Calculated properties

Compound	Symmetry	Case	Functional	Remark	Result	experiment
Rh₄Co₅	I4/mmm, no. 139	(1 0 0) slab, t_film = 7.7 Å	HISS	doubtful: it includes the strain energy of another functional's geometry	surface energy 2.08 J/m²	-
Pb₂Sn₂SeTe₃	R3̄m, no. 166	Va(Se)⁰, supercell size: 32 atoms	r2SCAN	-	mean outward shift of the defect site's first shell of neighbours -0.057 Å; largest shift of a host atom 0.095 Å	-
TiAu₂Zn₂	Cmcm, no. 63	-	BEEF-vdW	-	formation energy -0.23 eV per atom	-
RhPt₈Pd₂	C2/m, no. 12	-	optPBE-vdW	doubtful: it includes the strain energy of another functional's geometry	formation energy 0.00 eV per atom	-
Fe9Ge	C2/m	(010) surface, 7.9 Å film	HSE12s	-	work function 4.36 eV	-
YIrPtSi₂	P4/nmm, no. 129	-	r²SCAN+SOC	-	density of states within about 0.4 eV of the Fermi level 0.298 states/eV per atom	-
KFeO₂	I4̄2d, no. 122	Pb(Fe), 1 out of 8	GW (G0W0@HSE06)	-	calculated widest gap near the Fermi level 2.469 eV; calculated gap between filled and empty levels 2.469 eV	-
Sc₂RuIr	Fm3̄m, no. 225	(1 1 0) slab, t_film = 6.7 Å	LDA	-	work function 4.58 eV	-
Mg2Cd3Te5	Cm	Sb substituting for Cd (site 1 of 3), 1 in 9	r2SCAN	-	calculated widest gap near the Fermi level 0.898 eV; calculated gap between filled and empty levels 0.898 eV	Cd0.6Mg0.4Te (alloy, F-43m): band gap 2.35 eV (film, 5 K)
ZrCuGa	Pnma	(010) surface, 4.1 Å film	PBEsol	-	surface energy 1.84 J/m²	-
Fe₂Si	P3̄m1, no. 164	Al(Si), 1 out of 12	HSE06	-	density of states within about 0.4 eV of the Fermi level 0.369 states/eV per atom; spin polarisation near the Fermi level -31.02 %; net spin moment of the cell 53.59 μB; largest spin moment on one atom 2.962 μB	-
V9Ir	C2/m	-	HLE17	-	density of states within about 0.2 eV of the Fermi level 1.242 states/eV per atom	-
Ta₃WMo	C2/m, no. 12	(1 1 0) slab, t_film = 8.6 Å	HSE06	-	calculated band gap 0.00 eV	-
Mg₂SeTe	R3m, no. 160	-	HSE06	-	calculated smallest direct gap 2.607 eV	-
Zr2AgAl	P4/mmm	neutral Zr-on-Ag antisite, 32-atom cell	r2SCAN	-	mean outward shift of the defect site's first shell of neighbours 0.043 Å; largest shift of a host atom 0.072 Å	-
orthorhombic perovskite SrZrO₃	Pnma, no. 62	Hf(Sr), 1 out of 8	HSE06	doubtful: it includes the strain energy of another functional's geometry	substitution energy 4.67 eV	-
Rb₂NiS₂	Immm, no. 71	As(S), As doping level: 25%	PBEsol+DMFT	-	largest lasting moment of a d shell in the paramagnet 0.166 μB; largest instantaneous moment of a d shell 0.930 μB	-
SnGe₅	P6₃mc, no. 186	As(Ge) (site 4 of 5), 1 out of 40	HSE06	doubtful: it includes the strain energy of another functional's geometry	substitution energy 0.38 eV	-
Cd₄HgZnS₆	P3m1, no. 156	-	r2SCAN	-	lattice constant a 4.100 Å; lattice constant c 20.20 Å	-
Pt7PdGe2Si6	Pm	neutral Ge vacancy (next to 6 Pt and 2 Si), 32-atom cell	r2SCAN	-	mean outward shift of the defect site's first shell of neighbours -0.038 Å; largest shift of a host atom 0.138 Å	-
CoPtNiAl	R3m, no. 160	(112̄0) slab, t_film = 4.0 Å	PBEsol+SOC	-	work function 4.61 eV	-
Na₃Sr₃Sb₂Bi	P6̄2m, no. 189	(101̄0) slab, t_film = 21.3 Å	r²SCAN+D4	-	surface energy 0.71 J/m²	-
FeNb₂O₆	C2/m, no. 12	(0 1 0) slab, t_film = 3.7 Å	HSEsol	-	magnetic moment 0.44 μB per atom	-
MgYZn₄	P6/mmm, no. 191	Al(Mg), 1 out of 6	PET-OMat-S (machine-learned potential)	-	substitution energy 0.18 eV	-